DFT results

half-Heusler BiPdNd was studied in r²SCAN+rVV10 (remark: without LO-TO splitting), where its highest optical phonon frequency at Γ equals 141 1/cm.

NH3BH3 (space group Cmc21) was studied in r²SCAN+rVV10 (remark: without LO-TO splitting), where its highest optical phonon frequency at Γ equals 3482 1/cm.

tetragonal MoInBa2O6 (space group I4/mmm, no. 139) was studied in r²SCAN+U (remark: without LO-TO splitting), where its highest optical phonon frequency at Γ equals 799 1/cm.

cubic Sc2Fe2O7 (space group Fd-3m, no. 227) was studied in r²SCAN+U (remark: without LO-TO splitting), where its highest optical phonon frequency at Γ equals 682 1/cm.

Experiment gives Nb2TiO7 (monoclinic Wadsley-Roth, C2/m) a highest zone-centre phonon of 998.1 cm⁻¹ (powder, nanostructure, Raman spectroscopy). Within DFT-r2SCAN, monoclinic Nb2TiO7 (space group Cm, no. 8) (remark: has imaginary modes; without LO-TO splitting) is found to have a highest optical phonon frequency at Γ of 1037 1/cm.

Within r²SCAN+rVV10, AgInSeS (space group I212121) (remark: without LO-TO splitting) is found to have a highest optical phonon frequency at Γ of 314 1/cm.

monoclinic AlSeO4F (space group C2/c, no. 15) was studied in DFT-r2SCAN (remark: without LO-TO splitting), where its highest optical phonon frequency at Γ equals 971 1/cm.

Within r²SCAN+U, triclinic CrMnO3 (space group P-1, no. 2) (remark: without LO-TO splitting) is found to have a highest optical phonon frequency at Γ of 663 1/cm.

Within DFT-r2SCAN, trigonal GaScCu2O4 (space group P-3m1, no. 164) (remark: without LO-TO splitting) is found to have a highest optical phonon frequency at Γ of 752 1/cm.

CoAuF6 (space group P-1) was studied in r²SCAN+U+rVV10 (remark: without LO-TO splitting), where its highest optical phonon frequency at Γ equals 680 1/cm.

triclinic C6H12FeN8O8 (space group P-1, no. 2) was studied in r²SCAN+rVV10 (remark: without LO-TO splitting), where its highest optical phonon frequency at Γ equals 3631 1/cm.

orthorhombic PdSrP2O7 (space group Imma, no. 74) was studied in DFT-r2SCAN (remark: has imaginary modes; without LO-TO splitting), where its highest optical phonon frequency at Γ equals 1236 1/cm.

Within DFT-r2SCAN, Ca6GaN5 (space group P63/mcm) (remark: without LO-TO splitting) is found to have a highest optical phonon frequency at Γ of 714 1/cm.

Within r²SCAN+rVV10, triclinic C12H16F6N2O4V2 (space group P-1, no. 2) (remark: without LO-TO splitting) is found to have a highest optical phonon frequency at Γ of 3492 1/cm.

Within r²SCAN+U, orthorhombic Fe2Ba2O5 (space group Imma, no. 74) (remark: without LO-TO splitting) is found to have a highest optical phonon frequency at Γ of 805 1/cm.

Within r²SCAN+U, NaFe(SO4)F·2H2O (space group P21/m) (remark: without LO-TO splitting) is found to have a highest optical phonon frequency at Γ of 3600 1/cm.